{"formula": "ordered LaBr2I0.5Cl0.5", "sg": "No. 38", "case": "[010]–[100] shear strain: +3.6%", "xc": "DFT (PBEsol)", "ε(0)": 9}
{"formula": "Cr2P2O7", "sg": "No. 12", "xc": "DFT (PBEsol)", "remark": "not the ground state", "magnetic moment per atom [μB per atom]": 0.7}
{"formula": "CaHfGeO5", "sg": "No. 15", "case": "biaxially strained by +3% in the (001) plane, cell otherwise fixed", "xc": "DFT (PBEsol)", "lowest optical phonon frequency at Γ (imaginary shown as negative) [cm^-1]": 21.03, "average ε_∞": 3.807, "directionally averaged long-wavelength refractive index": 1.951}
{"formula": "Zr3Cu4Ga2", "sg": "No. 189", "xc": "hybrid DFT (HSE06)", "theoretical electronic band gap [eV]": 0.0}
{"formula": "GaPO4", "sg": "No. 82", "case": "+0.5% uniaxial deformation along [110]", "xc": "hybrid DFT (HSE06)", "c lattice constant [Å]": 7.436, "ρ [g/cm³]": 2.941, "mean nearest-neighbour distance [Å]": 1.575, "shortest Ga–X distance (X in the first shell) [Å]": 1.819, "d_max from Ga to its first coordination shell [Å]": 1.819, "mean ε_trans [%]": -0.074, "experiment": "unstrained GaPO4 (α-quartz homeotype, P3121): density = 3.57 g/cm³ (single crystal, 298 K)"}
{"formula": "Mg2HfTiO6", "sg": "R3", "xc": "HISS", "theoretical electronic band gap [eV]": 6.3}
{"formula": "ordered Zn2AsI0.5Br0.5", "sg": "No. 82", "xc": "vdW-DF-C09", "m_h* (harmonic average over directions) [m_e]": 0.619, "highest zone-center phonon frequency of the computed cell [cm^-1]": 315.0, "mixing energy relative to Zn2AsBr and Zn2AsI in the I-42d structure [meV per atom]": 5.651}
{"formula": "TaWVC3", "sg": "No. 146", "xc": "DFT (LDA)", "V/N [A^3/atom]": 10}
{"formula": "Pd2B", "sg": "No. 58", "case": "+1% uniaxial deformation along [001]", "xc": "PET-OMat-S (machine-learned potential)", "E_strained − E_unstrained [meV per atom]": 0.662, "σ (uniaxial, tension positive) [GPa]": 1.596}
{"formula": "bcc W", "xc": "DFT (PBEsol)", "V/N [A^3/atom]": 16, "experiment": "volume = 15.85 Å³/atom (diffraction)"}
{"formula": "ordered Cd0.2Hg0.8S0.6Te0.4", "sg": "No. 8", "xc": "SevenNet-l3i5 (machine-learned potential)", "enthalpy of formation [eV atom⁻¹]": -0.2}
{"formula": "Sc2MnAgC", "sg": "No. 123", "xc": "DFT (r2SCAN)", "V/N [A^3/atom]": 16}